Crystal	Symmetry	Case	Functional	Volume [Å3/atom]	observed
LiCoTe2	R-3m	-	PBEsol	20.6	-
Li	Im-3m	-	CHGNet 0.3.0 (machine-learned potential)	19.8	volume = 21.05 Å³/atom (20 K, diffraction)
Al3P2As	I-4m2, tetragonal	-	r2SCAN	21.2	-
zinc-blende gallium arsenide	F-43m, cubic	ε_[110] = -1%, uniaxial	WC	23.1	unstrained GaAs (F-43m): volume = 22.59 Å³/atom (diffraction)
ordered Zr0.5Ti0.5N	R3m, rhombohedral	-	LDA	13.1	-
B1 scandium monosulfide	-	(111) in-plane biaxial strain of +1%	PET-MAD-S 1.6 (machine-learned potential)	17.9	unstrained ScS (Fm-3m): volume = 17.23 Å³/atom (diffraction)
W2Ta	I4/mmm, tetragonal	-	PBEsol	16.3	-
PbSb2O6	P-31m	at 3 GPa	PBEsol	14.2	PbSb2O6 (P-31m) at ambient pressure: volume = 14.54 Å³/atom (diffraction)
magnesium germanium arsenide	P3m1, trigonal	-	r2SCAN	25.2	-
Ag3Al	Pm-3m, cubic	-	PBEsol	16.2	-
NiAs-type magnesium sulfide	P63/mmc, hexagonal	-	PBEsol	17.5	MgS (Fm-3m): volume = 17.61 Å³/atom (diffraction)
Mg2La	Fd-3m, cubic	-	PBEsol	27.2	volume = 28.49 Å³/atom (295 K, diffraction)
vanadium	Im-3m, cubic	-	LDA	12.6	volume = 13.86 Å³/atom (diffraction)
MoTiC	I41md, tetragonal	-	PBEsol	12.6	-
beta-cesium chloride	-	-	r2SCAN	43.0	volume = 43.24 Å³/atom (diffraction)
TlI	Cmcm	-	revTPSS	38.9	volume = 38.86 Å³/atom (diffraction)
fluorite cadmium fluoride	Fm-3m, cubic	-	PET-MAD-S 1.6 (machine-learned potential)	13.0	volume = 13.03 Å³/atom (diffraction)
RuAgRh2	P3m1	-	SevenNet-0 (machine-learned potential)	15.1	-
D022 VAl3	I4/mmm	-	r2SCAN	14.4	-
rock-salt CaS	Fm-3m	+0.8% biaxial strain in the (111) plane	PBE+D3	23.0	unstrained CaS (Fm-3m): volume = 23.03 Å³/atom (diffraction)
NiMo3	Pm-3m, cubic	-	PBEsol	14.0	-
AsAlNSb	R3m, rhombohedral	-	r2SCAN	20.5	-
6H-SiC	P63mc	+1.5% uniaxial strain along [0001]	Tersoff (force field)	10.2	unstrained SiC (6-layer polytype, P63mc): volume = 10.36 Å³/atom (diffraction)
B2NP	P3m1, trigonal	(0001) in-plane biaxial strain of -0.75%	PBE	8.7	-